rVV10 gives trigonal PbClBr [P3m1] a volume of 33.1 Å³/atom.

DFT (r2SCAN) predicts that RbK4AgO2Te [P4/mmm] (remark: doubtful) has a hole mass (harmonic mean over directions) of 2.182 m_e.

HISS gives rhombohedral HgCd4S2Te3 [R3m] a calculated band gap of 0.74 eV.

DFT (PBEsol) gives CuZr2Sb3 [P-4m2] an elastic constant C33 of 170.2 GPa, an elastic constant C44 of 41.30 GPa, a Poisson's ratio (Hill average) of 0.291, a longitudinal speed of sound in a polycrystal of 4.650 km/s, a transverse speed of sound in a polycrystal of 2.526 km/s and an elastic Debye temperature of 302.0 K.

DFT (LDA) predicts that tetragonal Ta2NbIrNi2 [I4mm] has a formation energy of -0.28 eV/atom.

MS-PBEl gives Ti2PtPd [P4/mmm] a density of states within about 0.2 eV of the Fermi level of 1.055 states/eV per atom and a mean Fermi velocity of 3.843 10⁵ m/s.

DFT (PBEsol) predicts that rhombohedral In6NP4As [R3] (+2% biaxial strain in the (0001) plane, other dimensions held) has an energy relative to the unstrained cell of 9.530 meV/atom and a mean in-plane stress, positive in tension of 3.068 GPa.

DFT (r2SCAN) gives tetragonal Co2HfGe2 [I4/mmm] a formation energy of -0.34 eV/atom.

HSE12 predicts that cubic Rb2LiYF6 [Fm-3m] has a calculated smallest direct gap of 9.967 eV.

DFT (r2SCAN) gives BaLa2Ni [R3m] a formation energy of -0.07 eV/atom.

DFT (PBEsol) predicts that rhombohedral AgTaO3 [R-3c] has a mean lattice thermal conductivity at 300 K of 4.519 W/(m K), a lattice thermal conductivity across the c axis at 300 K of 4.376 W/(m K), a lattice thermal conductivity along the c axis at 300 K of 4.805 W/(m K) and a mean lattice thermal conductivity at 300 K with a single isotope of each element of 4.524 W/(m K).

rev-vdW-DF2 predicts that orthorhombic MnPt5 [Cmmm] has a magnetic moment of 0.77 μB/atom.

DFT (PBEsol) gives VNiIrPt [Pmmm] a formation energy of -0.38 eV/atom.

MS-PBEl gives tetragonal ZrPdNiSi2 [I-4m2] a formation energy of -0.78 eV/atom.

DFT (PBEsol) predicts that orthorhombic Hf4LiCu [Cmmm] (remark: without LO-TO splitting) has a highest zone-center phonon of 438 cm-1.

HSE06+BSE predicts that tetragonal GaAlN2 [P4/mmm] (-2% biaxial strain in the (100) plane) has a refractive index at 589 nm with excitons of 2.480.

r2SCAN+D4 gives chalcopyrite AgInS2 (remark: doubtful: it includes the strain energy of another functional's geometry) a formation energy of -0.61 eV/atom.

hybrid DFT (HSE06) gives BaSr2As2 [P-3m1] a calculated band gap of 1.99 eV.

HSE06+D3(BJ) gives monoclinic BiSb3S6 [Cm] a calculated smallest direct gap of 1.102 eV.

DFT (LDA) gives WRu [Pmma] (on the lattice of WPt) a density of states within about 0.2 eV of the Fermi level of 1.236 states/eV per atom and a mean Fermi velocity of 3.510 10⁵ m/s.

DFT (r2SCAN) predicts that Hf3ZrS8 [P2/m] has a lowest optical phonon at the zone centre (negative if imaginary) of 54.95 cm⁻¹, a mean lattice thermal conductivity at 300 K of 3.666 W/(m K) and a mean lattice thermal conductivity at 300 K with a single isotope of each element of 3.681 W/(m K).

PET-MAD-S 1.6 (machine-learned potential) gives tetragonal Al2B3N5 [I-4m2] a volume of 7.5 Å³/atom.

DFT (PBEsol) gives RbSe3Br [R3m] a calculated smallest direct gap of 0.938 eV.

hybrid DFT (HSE06) predicts that tetragonal AgInTe2 [I-42d] (+2.25% uniaxial strain along [110], other dimensions held) (remark: without LO-TO splitting) has a highest zone-center phonon of 161 cm-1. In experiments on unstrained AgInTe2 (I-42d), the highest zone-centre phonon is 168 cm⁻¹ (far-infrared reflectivity).